Within a hydrogen-like model (on r2SCAN's band mass), interstitial Sc in BaAl4O7 [Pnma] (remark: a hydrogen-like estimate) is found to have an E_C − E_D of 0.04 eV. BaCu₂Te₂ [Pnma, orthorhombic] was studied in r2SCANh, where its average volume per atom equals 26.0 A^3/atom. Within DD-RSH-CAM, as a correction to r2SCAN+rVV10, the (0001) surface of Cd₂P₂Se₆ [R3̄, rhombohedral] is found to have a DD-RSH-CAM electron affinity of 3.94 eV and an E_vac − E_VBM (DD-RSH-CAM, lowest-energy surface) of 6.43 eV. HfMn6Sn6 [P6/mmm] was studied in r2SCAN, where its lowest antisite pair formation energy equals 1.29 eV. Within r2SCAN+rVV10, matteuccite (NaHSO₄·H₂O) is found to have a density ρ of 2.22 g/cm³, a signed distance to the hull of all other phases (positive above) of -1 meV per atom and a cohesive energy per atom of 4.03 eV atom⁻¹. As measured, NaHSO4·H2O (Cc) has a density of 2.118 g/cm³ (matteuccite, single crystal). The (001) surface of Cu₃MnTi₈ [P4/mmm, tetragonal] was studied in r2SCAN, where its γ_surf equals 1.87 J m⁻². La3BiSe6 [Pnnm] was studied in DD-RSH-CAM with spin-orbit coupling, where its theoretical E_g equals 1.32 eV. double perovskite La₂MgO₆Ti was studied in the study of doping limits (r2SCAN, against HSE06's band edges), where its p-type Fermi-level pinning energy above the valence-band maximum equals 1.58 eV and its n-type doping limit below the CBM equals 0.31 eV. shandite-type Pd₃S₂Tl₂ was studied in r2SCAN, where its density ρ equals 9.30 g/cm³, its signed distance to the hull of all other phases (positive above) equals -20 meV per atom, its cohesive energy per atom equals 3.62 eV atom⁻¹ and its density of states at the Fermi energy equals 0.49 per eV per atom. Within r2SCAN+rVV10, Ag₂HgPbSe₃Te [Cm, monoclinic] is found to have a density ρ of 6.92 g/cm³, a signed distance to the hull of all other phases (positive above) of 131 meV per atom, a cohesive energy per atom of 2.75 eV atom⁻¹ and a density of states at the Fermi energy of 0.13 per eV per atom. Within r2SCAN, the (100) surface of P₅Sc [P2₁/m, monoclinic] is found to have a γ_surf of 0.62 J m⁻². Within r2SCAN, Ag₄In₃Na₂ [P3̄m1, trigonal] is found to have a magnetic moment per atom of 0.00 μ_B/atom. The (213̄0) surface of InPt [P6₃/mmc, hexagonal] was studied in r2SCAN, where its γ_surf equals 1.11 J m⁻². Within r2SCAN+rVV10, Cs13Nb2In6As10 [P-1] (remark: the magnetic order is undecided) is found to have a maximum local magnetic moment of 0.09 Bohr magnetons and a magnetic polarization J of 0.01 T. Within r2SCAN+rVV10, BiCu [Pmma, orthorhombic] is found to have a density ρ of 10.45 g/cm³, a signed distance to the hull of all other phases (positive above) of 78 meV per atom, a cohesive energy per atom of 3.26 eV atom⁻¹ and a density of states at the Fermi energy of 0.29 per eV per atom. The (114) surface of Hf₃O₈Zr [I4̄2m, tetragonal] was studied in r2SCAN, where its γ_surf equals 1.33 J m⁻². Within r2SCAN+rVV10, the (110) surface of AlCsO₂ [Fd3̄m, cubic] is found to have a γ_surf of 1.25 J m⁻². Ho4Ni3Zn [Pmm2] was studied in r2SCAN (remark: 4f moments left out), where its magnetic moment per atom equals 0.00 μ_B/atom. Within the study of a defect (r2SCAN, against HSE06's band edges, with one trapped carrier's self-interaction removed), interstitial F (Fᵢ) in Mg₅N₄Zn [Pmmn, orthorhombic] is found to have a defect formation energy for a midgap Fermi level, minimized over the allowed atomic chemical potentials of 2.44 eV and a midgap interstitial formation energy E_form relative to the elemental phase of -2.74 eV. The (111) surface of CTaV [P2/m, monoclinic] was studied in r2SCAN, where its γ_surf equals 2.61 J m⁻². Within r2SCAN+U, LiNiO₄P [Cmcm, orthorhombic] is found to have an average volume per atom of 9.6 A^3/atom. When LiNiO4P (Pnma) is measured, the volume is 9.81 Å³/atom (diffraction). Within RPBE, the (001) surface of La₄Ni₃RuSi₄ [P4̄m2, tetragonal] is found to have a RPBE-calculated hydrogen adsorption energy ΔE_H* of -0.192 eV, a RPBE-calculated adsorption energy E_ads for CO of -1.38 eV and a RPBE ΔΔE_ads (H − CO) of 1.19 eV. Within r2SCAN+rVV10, Er₃In₄Li [P4/mmm, tetragonal] is found to have an elongation of the Wulff shape of 1, an ECS flatness of 1.09, a Wulff area fraction of the main facet family of 32 %, a mean surface energy of the equilibrium morphology of 1.09 J m⁻², an E_form (5 nm NP) of -0.344 eV atom⁻¹ and a sphericity of the equilibrium crystal shape of 0.94. Ruddlesden-Popper Fe₃O₁₀Sr₄ was studied in HSE06, where its theoretical E_g equals 0.00 eV. CoLa₂₈Pd₁₁ [Cm, monoclinic] was studied in r2SCAN, where its theoretical E_g equals 0.00 eV. Within r2SCAN, Hf₂N₃Sr [P3̄m1, trigonal] is found to have an E_f of -1.72 eV atom⁻¹. The (101̄3) surface of C14 Co₃Mo₂Si was studied in r2SCAN, where its γ_surf equals 2.72 J m⁻². Within HSE06, Cs₄F₁₂Ga₂KLi [R3̄m, rhombohedral] is found to have a theoretical E_g of 8.84 eV. Within r2SCAN, CeNi2As2 [I4/mmm] is found to have a density ρ of 8.09 g/cm³, a signed distance to the hull of all other phases (positive above) of 38 meV per atom, a cohesive energy per atom of 4.67 eV atom⁻¹ and a density of states at the Fermi energy of 0.39 per eV per atom. Within r2SCAN+rVV10, averaged at 300 K, ZnBe2Se3 [Fdd2] is found to have a mean hole effective mass m_h* of 0.63 m_0. Within r2SCAN, the (001) surface of Ba₂O₅S [C2/m, monoclinic] is found to have a cation-site NH₃ adsorption energy of -0.66 eV. tetragonal FOY was studied in PBEsol, at the ground state's structure, where its estimated energy separation from the Ce³⁺ 5d state to the conduction band minimum equals 0.77 eV.